Simulation summary

Formula & Space group & System & Functional & Remark & Theoretical band gap [eV] & expt. \\
\hline
LaH$_2$I & R$\bar{3}$m, rhombohedral & - & DD-r2SCANH & - & 3.60 & - \\
HfCo4Ge6 & I-42m & -0.5% uniaxial strain along [110] & DFT (PBEsol) & - & 0.00 & - \\
Hf2Pd3Si4 & P-3m1 & on the lattice of Hf2Ni3Si4 & r2SCAN meta-GGA & - & 0.00 & - \\
Ti$_2$Nb$_6$C$_4$AsP$_3$ & Cm, monoclinic & - & HSE12s & - & 0.00 & - \\
C$_5$H$_{13}$N$_3$O$_3$ & P$\bar{1}$, triclinic & +2% biaxial strain in the (001) plane & HSE06+D3(BJ) & - & 5.73 & - \\
Ca$_2$NiN$_2$ & C2/m, monoclinic & +1% uniaxial strain along [010] & HISS & doubtful & 0.89 & - \\
HgZnSe$_2$ & Pmc2$_1$, orthorhombic & - & LMBJ & - & 1.19 & - \\
cubic TiLaO$_3$ & Pm$\bar{3}$m, cubic & - & WC & - & 0.00 & TiLaO3 (Pnma): band gap 0.2 eV (300 K, optical conductivity) \\
Ba$_2$Sc$_2$O$_5$ & C2/m, monoclinic & - & RS-DDH & - & 5.83 & - \\
MgGe$_3$S$_2$Se$_2$ & R$\bar{3}$m, rhombohedral & - & r2SCAN meta-GGA & - & 0.57 & - \\
CO$_2$-III & Cmce, orthorhombic & at 4 GPa & HSE06+D3 & doubtful: two programs disagree under rVV10 & 8.61 & - \\
gamma-GaSe & R3m & at 1.5 GPa & r2SCAN+rVV10 & - & 1.24 & GaSe (R3m) at ambient pressure: band gap 2.0 eV \\
Na$_2$BaSrB$_2$O$_6$ & C2/m, monoclinic & C2/m order with 40% unlike pairs & r2SCAN meta-GGA & - & 4.48 & - \\
CSe$_2$ & P4$_2$/mnm, tetragonal & started as P41212 & evGW0@PBEsol & - & 4.88 & - \\
MoPO5 & C2/c & at p = 4 GPa & HSE06 hybrid DFT & - & 0.64 & - \\
ZrTiN$_2$H$_2$ & P4mm, tetragonal & - & HSE06 hybrid DFT & - & 0.00 & - \\